First-principles data

## Ni2Pd2CoMnFe2 (Pmmm), (2,2) superlattice
LDA (VWN) results
theoretical bandgap energy: 0.0 eV

## BiScSe2Te, two-dimensional structure, bilayer, 180° twist, Te on top of Sc
PET-OMAD-S+D3(BJ) (machine-learned potential) results
binding energy per unit area between the two layers: 0.722 J/m2

## ZrS2, sheet
PBE+D3(BJ) results
VBM depth below vacuum: 6.4 eV

## GaN
PBEsol results
theoretical bandgap energy: 1.7 eV
measured: band gap 3.4 eV (hexagonal)

## perovskite SnBaO3
PBE results
a: 4.174 angstrom
mass density: 6.940 g/cm3
mean distance to the closest neighbouring atom: 2.260 angstrom
avg. distance from Ba to its 12 NNs: 2.952 angstrom
measured: a = 4.116 Å (cubic perovskite), density 7.24 g/cm³

## PdNiGeSi (Pm)
vdW-DF-C09 results
remark: doubtful: it includes the strain energy of another functional's geometry
ΔHf: -0.4 eV atom⁻¹

## SnZrSrBaO6 (Pmm2), (2,2) superlattice
PBE results
mass density: 6.053 g/cm3
mean distance to the closest neighbouring atom: 2.243 angstrom
a: 4.197 angstrom
unit-cell parameter b: 5.897 angstrom
cell parameter along the c axis: 11.77 angstrom
avg. distance from Ba to its 12 NNs: 2.973 angstrom

## GeSe2 (P-3m1)
PBE+D3(BJ) results
mass density: 5.735 g/cm3
mean distance to the closest neighbouring atom: 2.572 angstrom
a: 3.600 angstrom
cell parameter along the c axis: 5.947 angstrom
avg. distance from Ge to its 6 NNs: 2.572 angstrom
measured: GeSe2 (orthorhombic): density 4.345 g/cm³